{"formula": "Cd3ZnTe4", "sg": "Pm", "case": "point defect In(Cd) (site 1 of 3), substitution level 1/12", "xc": "PBEsol", "remark": "doubtful", "substitution energy [eV]": 0.87}
{"formula": "CaPd6Cu6", "sg": "C2/m", "case": "neutral point defect Pd(Cu) (site 2 of 2), 26-atom supercell, elemental reference states", "xc": "PBEsol", "ΔE_f [eV]": 0.27}
{"formula": "La3Pt2CuIn3", "sg": "P31m", "case": "Gd substituting for La, 1 in 9", "xc": "PBEsol", "average DOS within approximately ±0.4 eV of the Fermi level [states/eV per atom]": 0.568, "spin polarization around the Fermi energy [%]": -3.04, "total magnetic moment per cell [Bohr magnetons]": 7.077, "highest spin magnetic moment among all atomic sites [Bohr magnetons]": 6.952}
{"formula": "SnSi3Ge4", "sg": "Pm", "xc": "LC-ωPBE", "computed widest gap in the density of states around E_F [eV]": 4.844, "computed energy of the lowest unoccupied state relative to the highest occupied state [eV]": 4.844}
{"formula": "BaIrPtGa2", "sg": "P4/nmm", "xc": "PET-OMat-S (machine-learned potential)", "remark": "without LO-TO splitting", "highest-frequency Γ mode without LO–TO splitting [cm⁻¹]": 217}
{"formula": "Ba2TiS3Se", "sg": "Immm", "case": "(010) surface, 7.3 Å thick", "xc": "HSE06", "ionization potential (IP) [eV]": 4.72}
{"formula": "TaMnPt2", "sg": "P4/mmm", "case": "Hf substituting for Ta, 1 in 8", "xc": "r2SCAN", "remark": "doubtful: the average over energy may be far from the value at the Fermi level itself, and can even change the other way", "average DOS within approximately ±0.4 eV of the Fermi level [states/eV per atom]": 0.399, "spin polarization around the Fermi energy [%]": -43.94}
{"formula": "Hf4ZrRh", "sg": "P4/mmm", "case": "(110) surface, 4.5 Å thick", "xc": "PBEsol", "average DOS within approximately ±0.2 eV of the Fermi level [states/eV per atom]": 1.056}
{"formula": "GaAlNP", "sg": "Pmn2_1", "xc": "PBEsol", "a-axis lattice constant [Å]": 3.472, "b lattice parameter [Å]": 6.169, "cell length c [Å]": 5.656}
{"formula": "LiSrZnF6", "sg": "P312", "xc": "r2SCAN", "average DOS within approximately ±0.2 eV of the Fermi level [states/eV per atom]": 1.034}
{"formula": "BeZnTe2", "sg": "P3m1", "xc": "PBEsol", "lowest Γ-point phonon frequency excluding acoustic modes (imaginary reported as negative) [cm⁻¹]": 51.54}
{"formula": "Sc4Pd2CuIn", "sg": "R-3m", "case": "(10-10) surface, 5.4 Å thick", "xc": "HSE12", "average DOS within approximately ±0.2 eV of the Fermi level [states/eV per atom]": 0.488}
{"formula": "L12 NbRh3", "xc": "r²SCAN+rVV10", "atomic volume [Å^3/atom]": 14.3, "experimental value": "volume = 14.43 Å³/atom (diffraction)"}
{"formula": "Ca2CoPtN", "sg": "P4/mmm", "case": "neutral point defect Co(Pt), 30 atoms per supercell", "xc": "r²SCAN+rVV10", "remark": "doubtful", "spin polarization around the Fermi energy [%]": -50.80, "total magnetic moment per cell [Bohr magnetons]": 5.218, "highest spin magnetic moment among all atomic sites [Bohr magnetons]": 1.956}
{"formula": "CsCu3S2", "sg": "P-3m1", "case": "neutral point defect V(S), 36 atoms per supercell", "xc": "r2SCAN", "mean outward displacement of first-shell atoms from the defect site [Å]": 0.001, "greatest distance moved by any host atom [Å]": 0.253}
{"formula": "NbSnPt2S8", "sg": "C2/m", "case": "neutral point defect V(S) (site 3 of 4), 24-atom supercell, elemental reference states", "xc": "rVV10", "ΔE_f [eV]": 2.11}